Calculated properties

* wurtz-stannite Cu₂CdSiS₄, at 7.5 GPa: HSE06 lattice constant a 7.453 Å, lattice constant b 6.278 Å, lattice constant c 6.121 Å, density 4.590 g/cm³, mean distance to the nearest neighbour 2.184 Å, shortest distance from Cd to its first shell of neighbours 2.482 Å [lab value: Cu2CdSiS4 (Pmn21): a = 7.609, b = 6.481, c = 6.249 Å (single crystal, 296 K, single-crystal XRD, on the paper's own axes); Cu2CdSiS4 (orthorhombic, Pmn21) at ambient pressure: density = 4.27 g/cm³ (X-ray density)]
* Ba₄TiRu₃O₁₂ (R-3m, No. 166), at 7.5 GPa: r²SCAN lattice constant a 5.635 Å, lattice constant c 28.05 Å, density 7.056 g/cm³, mean distance to the nearest neighbour 2.135 Å, shortest distance from Ba to its first shell of neighbours 2.752 Å, longest distance from Ba to its first shell of neighbours 2.946 Å
* Cd₄HgS₄Te (Cm, No. 8): HSE06 lattice constant a 14.13 Å, lattice constant b 4.270 Å, lattice constant c 10.44 Å, density 5.504 g/cm³, mean distance to the nearest neighbour 2.582 Å, β of the conventional cell 119.7 °
* HfO₃ (Cmcm, No. 63), -1% biaxial strain in the (010) plane: r2SCAN+D3(BJ) lattice constant a 3.955 Å, lattice constant b 14.52 Å, lattice constant c 3.176 Å, density 8.251 g/cm³, mean distance to the nearest neighbour 1.818 Å, shortest distance from O to its first shell of neighbours 1.506 Å
* C23H6F10O2S2 (P-1): rVV10 lattice constant a 8.793 Å, lattice constant b 9.435 Å, lattice constant c 12.84 Å, density 1.936 g/cm³, mean distance to the nearest neighbour 1.324 Å, shortest distance from F to its first shell of neighbours 1.352 Å [lab value: a = 8.852, b = 9.699, c = 13.129 Å (293 K, X-ray diffraction, on the paper's own axes)]
* TaAlSi (P21/m): r²SCAN lattice constant a 8.676 Å, lattice constant b 3.638 Å, lattice constant c 11.69 Å, density 8.499 g/cm³, mean distance to the nearest neighbour 2.591 Å, β of the conventional cell 90.33 °
* CH₄N₂Se (P-42₁m, No. 113), +3% biaxial strain in the (001) plane: HSE06+D3 lattice constant a 6.431 Å, lattice constant c 5.730 Å, density 1.724 g/cm³, mean distance to the nearest neighbour 1.159 Å, shortest distance from Se to its first shell of neighbours 1.861 Å, longest distance from Se to its first shell of neighbours 1.861 Å
* CaH2S2 (P-3m1): r2SCAN+rVV10 lattice constant a 4.339 Å, lattice constant c 5.820 Å, density 1.858 g/cm³, mean distance to the nearest neighbour 1.643 Å
* SrCaZnP₂ (Cmc2₁, No. 36), -1% biaxial strain in the (001) plane: HSE06 lattice constant a 4.115 Å, lattice constant b 16.05 Å, lattice constant c 7.046 Å, density 3.642 g/cm³, mean distance to the nearest neighbour 2.660 Å, shortest distance from P to its first shell of neighbours 2.435 Å
* hexagonal GdPdAl: PBEsol lattice constant a 7.134 Å, lattice constant c 4.016 Å, density 8.180 g/cm³, mean distance to the nearest neighbour 2.765 Å [lab value: a = 7.2, c = 4.027 Å (295 K, XRD)]
* Mg₂Cd₃ZnO₆ (P2/m, No. 10), -1% uniaxial strain along [010]: r²SCAN lattice constant a 5.612 Å, lattice constant b 3.155 Å, lattice constant c 8.032 Å, density 6.389 g/cm³, mean distance to the nearest neighbour 2.102 Å, shortest distance from O to its first shell of neighbours 1.916 Å
* Zr₂W₂N₃ (C2/m, No. 12), -1.6% uniaxial strain along [100]: r²SCAN lattice constant a 10.63 Å, lattice constant b 3.101 Å, lattice constant c 5.494 Å, density 11.42 g/cm³, mean distance to the nearest neighbour 2.173 Å, shortest distance from W to its first shell of neighbours 2.129 Å